First-principles data

Q: What does MACE-MPA-0 (machine-learned potential) give for Zr6HfAl (P-6m2)?
A: The bulk modulus is 101 GPa.

Q: What does HISS give for PtZn2Ga (P4/mmm)?
A: The bulk modulus is 127 GPa.

Task: estimate the SevenNet-l3i5 (machine-learned potential) result for SnV4Te8 (F-43m).
Answer: bulk modulus 34 GPa

Task: estimate the PBEsol result for Mn2Fe2In3Ga (Fmmm) (remark: not the ground state).
Answer: bulk modulus 96 GPa

Q: What does PET-MAD-S 1.6 (machine-learned potential) give for Y2CS (P63/mmc)?
A: The bulk modulus is 100 GPa.

In experiments on Ir0.5Pt0.5 (fcc solid solution, Fm-3m), the bulk modulus is 321 GPa (300 K, synchrotron XRD in diamond anvil cell).
Task: estimate the r2SCAN result for PtIr (Pmmn).
Answer: bulk modulus 320 GPa

Task: estimate the r2SCAN result for zinc-blende SiGe (at 3 GPa).
Answer: bulk modulus 97 GPa

Task: estimate the PBEsol result for AlSc6N7 (I4/mmm).
Answer: bulk modulus 215 GPa

Q: What does EAM (force field) give for AlPt2Mo (P4/mmm)?
A: The bulk modulus is 185 GPa.

Task: estimate the PET-OMAD-S (machine-learned potential) result for CuRuMo2 (P4mm).
Answer: bulk modulus 253 GPa

Task: estimate the PBEsol result for B4N3P (Cm).
Answer: bulk modulus 290 GPa

Task: estimate the SevenNet-l3i5+D3(BJ) (machine-learned potential) result for Ca3BaO4 (P4/mmm).
Answer: bulk modulus 90 GPa